Computed values

In experiments on LaCuOTe (P4/nmm), a = 4.178 Å (single crystal, 153 K, single-crystal X-ray diffraction). According to DFT (PBE), tetragonal lanthanum copper oxytelluride (LaCuOTe) (space group No. 129) has an a-axis lattice constant of 4.189 angstrom and a lattice parameter c of 9.431 angstrom. In experiments on LiYF4 (I41/a), a = 5.175, c = 10.74 Å (scheelite type). According to revPBE+D3, LiYF4 (space group I41/a) has an a-axis lattice constant of 5.211 angstrom and a lattice parameter c of 10.811 angstrom. As measured, Pd2EuSi2 (I4/mmm) has a = 4.24, c = 9.863 Å (300 K, powder X-ray diffraction). According to r2SCAN+D3, tetragonal Pd2EuSi2 (space group No. 139) has an a-axis lattice constant of 4.197 angstrom and a lattice parameter c of 9.907 angstrom. In experiments on CuAl2 (I4/mcm), a = 6.07, c = 4.87 Å (θ). At the B3LYP level, θ-copper dialuminide (space group No. 140) shows an a-axis lattice constant of 6.153 angstrom and a lattice parameter c of 4.817 angstrom. Measurements on ZnCs2Ge3Te8 (P212121) find a = 8.134, b = 13.114, c = 18.826 Å (293 K, diffraction, on the paper's own axes). At the HSEsol level, orthorhombic ZnCs2Ge3Te8 (space group No. 19) shows an a-axis lattice constant of 8.179 angstrom, a lattice parameter b of 13.127 angstrom and a lattice parameter c of 18.700 angstrom. In the lab, PbSe (Fm-3m) shows a = 6.126 Å (NaCl type). According to DFT (PBEsol), clausthalite (lead(II) selenide) has an a-axis lattice constant of 6.100 angstrom. When Mn3O4 (I41/amd) is measured, a = 5.76, c = 9.41 Å (hausmannite). At the r2SCAN+D4 level, hausmannite (trimanganese tetroxide) shows an a-axis lattice constant of 5.735 angstrom and a lattice parameter c of 9.442 angstrom. In the lab, Pt2Er (Fd-3m) shows a = 7.575 Å (diffraction). According to DFT (r2SCAN), Pt2Er Laves phase has an a-axis lattice constant of 7.600 angstrom. According to B3LYP, K2Mn(SO4)2·2H2O (space group P-1) has an a-axis lattice constant of 6.647 angstrom, a lattice parameter b of 7.567 angstrom, a lattice parameter c of 10.855 angstrom, a lattice angle α of 72.48 °, a unit-cell angle β of 73.67 ° and an interaxial angle gamma of 68.68 °. When Y3Ga5O12 (Ia-3d) is measured, a = 12.3 Å (garnet). At the HSE06+D3 level, cubic YGG (Y3Ga5O12) (space group No. 230) shows an a-axis lattice constant of 12.188 angstrom. At the rev-vdW-DF2 level, P2Se5 (space group P21/c) shows an a-axis lattice constant of 6.938 angstrom, a lattice parameter b of 20.136 angstrom, a lattice parameter c of 5.638 angstrom and a unit-cell angle β of 113.30 °. Measurements on FeBaSi4O10 (P4/ncc) find a = 7.516, c = 16.077 Å (diffraction). At the HSE06+D3 level, gillespite I (FeBaSi4O10) (remark: D3 may have made this false) shows an a-axis lattice constant of 7.510 angstrom and a lattice parameter c of 16.019 angstrom. When CoPS3 (C2/m) is measured, a = 5.901 Å (on the paper's own axes). At the rev-vdW-DF2 level, monoclinic cobalt thiophosphate (CoPS3) (space group No. 12) shows an a-axis lattice constant of 5.806 angstrom, a lattice parameter b of 10.034 angstrom, a lattice parameter c of 6.284 angstrom and a unit-cell angle β of 107.62 °. As measured, InBa2SbSe5 (Cmc21) has a = 4.305, b = 18.968, c = 13.034 Å (153 K, X-ray diffraction, on the paper's own axes). At the optB88-vdW level, orthorhombic InBa2SbSe5 (space group No. 36) shows an a-axis lattice constant of 4.339 angstrom, a lattice parameter b of 19.154 angstrom and a lattice parameter c of 13.204 angstrom. In experiments on CdCs2Ge3S8 (P212121), a = 7.419, b = 12.51, c = 17.084 Å (293 K, diffraction, on the paper's own axes). At the MS2 level, orthorhombic CdCs2Ge3S8 (space group No. 19) shows an a-axis lattice constant of 7.502 angstrom, a lattice parameter b of 13.376 angstrom and a lattice parameter c of 17.144 angstrom. Measurements on GdFe2 (Fd-3m) find a = 7.4 Å (X-ray diffraction). At the DFT (r2SCAN) level, C15 GdFe2 (space group Fd-3m) shows an a-axis lattice constant of 7.383 angstrom.